Calculated properties

compound & space group & system & functional & remark & ionization energy [eV] & lab value \\
\hline
Al1 As2 In2 Sb1 & Imm2 & (100) face, 8.7 Å thick & PBE+D3 & - & 4.84 & - \\
Sn4S3Se5 & Pm & sheet, 1 layer & PBE+D3(BJ) & doubtful & 6.02 & - \\
rutile (TiO$_2$) & - & (001) face, 8.8 Å thick & DFT (PBEsol) & - & 6.39 & ionisation energy 7.57 eV (single crystal, (001) face, UPS work function plus XPS valence-band edge) \\
ZrSnS4 & - & sheet & LAK & - & 7.10 & - \\
alpha-GeSe & Pnma & sheet, 1 layer & DFT (LDA) & - & 4.75 & GeSe (orthorhombic (GeS-type, Pnma)): ionisation energy 5.47 eV (photoemission) \\
Mg1 O2 Zn1 & Pmc2$_1$ & (010) face, 11.2 Å thick & DFT (r2SCAN) & - & 5.18 & - \\
half-Heusler ZrCoBi & - & (110) face, 8.8 Å thick & SCAN & - & 4.20 & - \\
Al1 Ga4 P5 & Imm2 & (100) face, 3.9 Å thick & HSE06@PBE & - & 6.18 & - \\
C2 Si1 Zr1 & R3m & (11$\bar{2}$0) face, 6.6 Å thick & PBE+rVV10L & - & 3.68 & - \\
Si3Ge2Sn & Imm2 & (010) surface, 6.0 Å film, hydrogen-capped & HSE06@PBE & - & 4.87 & - \\
C1 Ge1 Si2 & I$\bar{4}$2d & (110) face, 8.8 Å thick & DFT (r2SCAN) & - & 4.90 & - \\
I1 In1 & Cmcm & atomically thin sheet, 1-layer & DFT (PBEsol) & - & 4.92 & - \\
Ge1 N2 Sn1 & Ima2 & (010) face, 3.8 Å thick & HSE06@PBE & - & 5.45 & - \\
GeSiO4 & I41md & (110) surface, 6.5 Å film & HSE06@PBE & - & 9.86 & - \\
Mo4Se5STe2 & - & sheet & LAK & doubtful & 5.26 & - \\
As1 Se3 Tl3 & R3m & (11$\bar{2}$0) face, 14.6 Å thick & DFT (PBEsol) & - & 4.63 & - \\
zincblende BP & F$\bar{4}$3m & (110) face, 7.9 Å thick & hybrid DFT (HSE06) & - & 6.19 & - \\
InGaO$_3$ II & - & (10$\bar{1}$0) face, 8.6 Å thick & PBEsol+D3(BJ) & - & 6.22 & - \\
CdZnS2 & R3m & (11-20) surface, 5.9 Å film & DFT (LDA) & - & 6.18 & - \\
Ga1 In1 Se2 & Pm & atomically thin sheet, 1-layer & HSE06@PBE & - & 6.26 & - \\
S1 Te1 Zn2 & P3m1 & (11$\bar{2}$0) face, 6.1 Å thick & PBEsol+D3(BJ) & - & 5.63 & - \\
As1 In1 & - & (110)-cut slab, about 11 Å thick, with phosphorus in place of the outermost arsenic & DFT (PBEsol) & - & 5.02 & - \\
CdI2 & - & Al substituting for Cd in a sheet, under +2.25% of biaxial strain in its plane, 25% Al & DFT (r2SCAN) & - & 4.54 & - \\
Br2 Cu1 Li1 & Pmn2$_1$ & (100) face, 6.0 Å thick & DFT (LDA) & - & 4.99 & - \\
Cl2 P2 Ti1 Zr1 & - & gallium substitutional on titanium (GaTi) in a sheet, substituted fraction x = 1/6 & HSEsol & doubtful & 6.63 & - \\
rutile-type SiO$_2$ & - & (001) face, 4.0 Å thick & DFT (PBEsol) & - & 6.95 & SiO2 (amorphous): ionisation energy 9.4 eV \\
In2 Se1 Te1 & Pmn2$_1$ & atomically thin sheet, 1-layer & DFT (LDA) & - & 5.78 & - \\
beta-Ge$_3$N$_4$ & - & (0001) face, 7.7 Å thick & DFT (PBEsol) & - & 5.99 & - \\
CrGaS2Br2 & Pmm2 & sheet, 2 layers & hybrid DFT (HSE06) & doubtful & 6.71 & - \\
ZB GaAs & - & (110) face, 4.0 Å thick & DFT (PBEsol) & - & 5.26 & ionisation energy 5.47 eV ((110) face, 300 K, photoelectric threshold) \\
Al1 Ga1 Sb2 & P3m1 & (11$\bar{2}$0) face, 4.3 Å thick & DFT (PBE) & - & 5.21 & - \\
As1 Cl1 Ti1 & P3m1 & atomically thin sheet, 1-layer & r2SCAN+rVV10 & doubtful & 5.47 & - \\